Calculated properties

We ran r²SCAN on a neutral Si-on-Sn antisite defect (SiSn) (site 4 of 5) in Si6GeSn5 (space group Cm) (cell size N_atoms = 36) and found that its average DOS within approximately ±0.4 eV of the Fermi level is 0.081 states/eV per atom.

In the lab, bulk Co (A1, Fm-3m) shows a band gap of 0 eV (metallic, no gap). We ran HSE06 on the (111) surface of fcc Co (film 10.0 angstroms in thickness) and found that its theoretical band gap is 0.00 eV.

We ran rev-vdW-DF2 on Hf15B3C2N10 (space group C2/m) (dopants on nearby sites) (remark: doubtful: it includes the strain energy of another functional's geometry) and found that its E(pair) − E(isolated defects) is 0.070 eV.

We ran MACE-MPA-0 (machine-learned potential) on Zn incorporated on the Au sublattice (ZnAu) in AuSb2S2 (space group P-1) (1 out of 6) (remark: doubtful: it includes the strain energy of another functional's geometry) and found that its substitution energy E_sub is 0.01 eV.

We ran HSE06 on GdBiO4 (space group P21/c) and found that its total magnetic moment per atom is 1.17 μB per atom.

We ran HSE06 on the (100) surface of ordered Mg0.5Hg0.5S (space group Pna21) (film 7.1 angstroms in thickness) and found that its theoretical band gap is 2.83 eV.

We ran r²SCAN on a (001)-cut slab of TiSe2 (approximately 8 Å thick, with Te on the outermost Se sites) and found that its theoretical band gap is 0.00 eV.

Measurements on bulk Cu2CdGeSe4 (orthorhombic, Pmn21) find a band gap of 1.2 eV. When the (010) surface of Cu2CdGeSe4 (space group Pmn21) (film 13.7 angstroms in thickness) is calculated with r2SCAN+rVV10, the theoretical band gap is 0.23 eV.

When a neutral Al vacancy (VAl) (next to 9 Al, 1 Ni and 1 Ru) in RuNiAl12 (space group Amm2) (cell size N_atoms = 28) is calculated with HISS (remark: doubtful: a label or description may not fit the structure that was computed), the average DOS within approximately ±0.4 eV of the Fermi level is 0.286 states/eV per atom.

We ran GGA-PBEsol on ZrSHCl (space group R3m) and found that its CBM effective mass is 0.95 m0.

In the lab, undoped Sb2S3 (orthorhombic stibnite, Pnma) shows a band gap of 1.7 eV (single crystal, optical absorption). We ran DD-RSH-CAM on Ir incorporated on the Sb sublattice (IrSb) (3-fold site) in stibnite Sb2S3 (space group Pnma) (1 out of 24) and found that its theoretical maximum gap around the Fermi energy is 1.652 eV and its theoretical energy gap between occupied and unoccupied states is 1.652 eV.

We ran HSE06 on vanadium incorporated on the Ti sublattice in cation-ordered orthorhombic ZnTiN2 (1 out of 8) (remark: doubtful: it includes the strain energy of another functional's geometry) and found that its substitution energy E_sub is 1.49 eV.

We ran r²SCAN on La2CoCuO6 (space group R-3) (remark: doubtful) and found that its formation energy from the elements is -2.41 eV/atom.

When a neutral P vacancy (VP) (7-fold site) in Ca2Mg2CuP3 (space group P63/mmc) (cell size N_atoms = 48) is calculated with r²SCAN, the total spin moment per cell is 1 μB and the highest spin magnetic moment among all atomic sites is 0.035 μB.

When Ge incorporated on the Al sublattice (GeAl) (8-fold site) in HfNi4Al3 (space group R-3m) (1 out of 12) is calculated with GGA-PBEsol, the substitution energy E_sub is 0.96 eV.

When the (100) surface of NaLiSeO4 (space group I-4) (13.2 Å film) is calculated with r2SCAN+D3(BJ), the EA is 3.19 eV.